Computed values

At the MACE-MPA-0 (machine-learned potential) level, Ta4CN3 (P2/m) shows a formation enthalpy of -0.96 eV per atom. According to SCAN+rVV10, Zr₂TiVAs₂ (zirconium titanium vanadium arsenide) (Immm) (remark: doubtful) has a mixing energy relative to ZrTiAs and ZrVAs in the I4/mmm structure of -18.09 meV/atom. According to PBEsol, the Nb-Rh-Al compound NbRh₂Al₃ (P4/mmm) (remark: without LO-TO splitting) has an ω_max(Γ) of 397 cm^-1. According to r2SCAN, AlZrSiN (P6₃mc) has a calculated bandgap of 0.00 eV. In experiments on unstrained Mg2GeO4 (Fd-3m), the highest zone-centre phonon is 777 cm⁻¹ (powder, Raman). According to r2SCAN, gamma-Mg₂GeO₄ (under uniaxial strain of +3.6% in the [001] direction) (remark: without LO-TO splitting) has an ω_max(Γ) of 754 cm^-1. According to r2SCAN, CsCl-type CoGa (external pressure of 3 GPa) has an elastic stiffness coefficient c44 of 132.8 GPa, a Voigt-Reuss-Hill Poisson ratio ν_VRH of 0.321, a longitudinal wave speed cL in a polycrystal of 5.939 km/s, a polycrystalline shear wave velocity of 3.051 km/s and an elastic Debye temperature θD of 452.9 K. According to HSE06, Li₂PbGeTe₃Se (Cm) has a volume of 29.7 A^3/atom. At the Stillinger-Weber (force field) level, Cd4SeS2Te (Cm) shows a bulk modulus K of 54 GPa. At the LDA level, SrO2 (Immm) (+2% uniaxial strain along [100]) shows a ΔE vs. the undeformed cell of 1.684 meV/atom and a σ_uniaxial (tensile > 0) of 1.908 GPa. According to AM05, LuVO₄ (lutetium vanadium oxide) (P2/c) (remark: doubtful: it includes the strain energy of another functional's geometry) has a formation enthalpy of -3.07 eV per atom. According to PBEsol, TlBiTe₂ (thallium bismuth telluride) (R3m) has a lowest optical-branch frequency at the BZ center (negative for an imaginary mode) of 44.82 cm^-1. According to r²SCAN+D3(BJ), AgHg₂GaS₄ (silver mercury gallium sulfide) (I4̄2m) has a reciprocal of the direction-averaged inverse hole effective mass of 0.303 m0 and a Γ-point frequency of the computational cell's topmost phonon branch of 340.4 cm^-1. At the PBEsol level, Si₄S₇O (P1) shows a volume of 20.9 A^3/atom. According to HSE06, RbNaLiP (rubidium sodium lithium phosphide) (R3m) (same cell size and shape as RbNaLiAs) has a mean distance to the closest neighbouring atom of 2.917 angstrom and an average distance from the P site to its 6 nearest neighbors of 2.805 angstrom. According to r2SCAN, In₂P₂S₂Te₅Se (P1) (+1% strain along the [010] axis, no transverse cell relaxation) has a calculated bandgap of 1.00 eV. At the PBEsol level, Ca4AsP11 (P1) (+1% biaxial strain in the (100) plane) (remark: without LO-TO splitting) shows an ω_max(Γ) of 452 cm^-1.